DFT results

PET-OMat-S (machine-learned potential) predicts that MnRhSb₆ [C2/m] has a shear modulus (Hill average) of 41.75 GPa, a Young's modulus (Hill average) of 101.8 GPa, a Poisson's ratio (Hill average) of 0.219, a longitudinal speed of sound in a polycrystal of 4.030 km/s, a transverse speed of sound in a polycrystal of 2.416 km/s and an elastic Debye temperature of 269.4 K.

PET-OMat-S (machine-learned potential) predicts that K5Sr2Bi3 [I4/mmm] has a shear modulus (Hill average) of 8.38 GPa, a Young's modulus (Hill average) of 20.95 GPa, an elastic constant C11 of 25.52 GPa, an elastic constant C12 of 9.91 GPa, an elastic constant C13 of 8.51 GPa and an elastic constant C33 of 21.67 GPa.

SevenNet-l3i5 (machine-learned potential) gives antiperovskite Ca3SnO [Pm-3m] a shear modulus (Hill average) of 32.08 GPa, a Young's modulus (Hill average) of 81.07 GPa, an elastic constant C11 of 93.90 GPa, an elastic constant C12 of 38.79 GPa and an elastic constant C44 of 35.50 GPa.

DFT (PBEsol) predicts that elpasolite Cs₂NaScCl₆ has a shear modulus (Hill average) of 12.92 GPa, a Young's modulus (Hill average) of 32.60 GPa, an elastic constant C11 of 45.11 GPa, an elastic constant C12 of 11.63 GPa and an elastic constant C44 of 10.85 GPa.

Experiment gives BN (hexagonal, P63/mmc) a Young's modulus of 85.495 GPa (ceramic, 298 K, hot-pressed, parallel to pressing). Experiment gives BN (zincblende, F-43m) a shear modulus of 410 GPa (ceramic, resonance ultrasound spectroscopy with micromechanics correction). rev-vdW-DF2 predicts that w-BN has a shear modulus (Hill average) of 385.7 GPa, a Young's modulus (Hill average) of 863.6 GPa and an energy relative to the P63/mmc structure of 11.61 meV/atom.

Experimentally, GaP (F-43m) has a shear modulus of 58 GPa (zincblende, isotropic polycrystal average), a Young's modulus of 140 GPa, a C11 of 143.9 GPa (zinc blende), a C12 of 62 GPa (zincblende, 300 K) and a C44 of 70.47 GPa (zincblende, single crystal, 300 K, n-type, 1-8e16 cm-3). AM05 predicts that GaP has a shear modulus (Hill average) of 52.92 GPa, a Young's modulus (Hill average) of 130.7 GPa, an elastic constant C11 of 132.2 GPa, an elastic constant C12 of 57.03 GPa and an elastic constant C44 of 66.54 GPa.

Experimentally, InAs (F-43m) has a shear modulus of 28 GPa and a Young's modulus of 76 GPa (polycrystal). DFT (PBEsol) predicts that wurtzite InAs has a shear modulus (Hill average) of 25.79 GPa, a Young's modulus (Hill average) of 66.96 GPa, an elastic constant C11 of 92.60 GPa, an elastic constant C12 of 41.54 GPa, an elastic constant C13 of 30.45 GPa and an elastic constant C33 of 108.1 GPa.

rigid-ion Morse (force field) gives ordered Ge₀.₂₅Si₀.₇₅O₂ [Immm] a shear modulus (Hill average) of 147.9 GPa and a Young's modulus (Hill average) of 380.2 GPa.

PET-OMAD-S+D3(BJ) (machine-learned potential) predicts that ScSbSe₂Te [R3m] has a shear modulus (Hill average) of 32.25 GPa, a Young's modulus (Hill average) of 80.10 GPa, an elastic constant C11 of 88.69 GPa, an elastic constant C12 of 24.81 GPa, an elastic constant C13 of 37.22 GPa and an elastic constant C33 of 91.31 GPa.

PET-MAD-S 1.6 (machine-learned potential) predicts that Li₃Pb [Fm3̄m] has a shear modulus (Hill average) of 16.17 GPa, a Young's modulus (Hill average) of 40.42 GPa, an elastic constant C11 of 33.86 GPa, an elastic constant C12 of 23.39 GPa, an elastic constant C44 of 32.81 GPa and a Poisson's ratio (Hill average) of 0.249.

Experiment gives TiC (Fm-3m) a shear modulus of 187 GPa (single-crystal shear modulus on the glide plane), a Young's modulus of 460 GPa (cubic, ceramic, approximate), a C11 of 500 GPa, a C12 of 113 GPa (cubic, single crystal, 298 K), a C44 of 175 GPa (NaCl structure) and a Poisson's ratio of 0.19 (ceramic, 298 K, hot-pressed, pulse echo overlap). MACE-MPA-0 (machine-learned potential) predicts that rock-salt TiC [Fm3̄m] has a shear modulus (Hill average) of 204.0 GPa, a Young's modulus (Hill average) of 490.5 GPa, an elastic constant C11 of 604.6 GPa, an elastic constant C12 of 109.6 GPa, an elastic constant C44 of 179.2 GPa and a Poisson's ratio (Hill average) of 0.202.

MACE-MPA-0 (machine-learned potential) predicts that YGaAl2O6 [Cm] has a shear modulus (Hill average) of 32.39 GPa, a Young's modulus (Hill average) of 90.36 GPa, a Poisson's ratio (Hill average) of 0.395, a longitudinal speed of sound in a polycrystal of 6.504 km/s, a transverse speed of sound in a polycrystal of 2.709 km/s and an elastic Debye temperature of 402.9 K.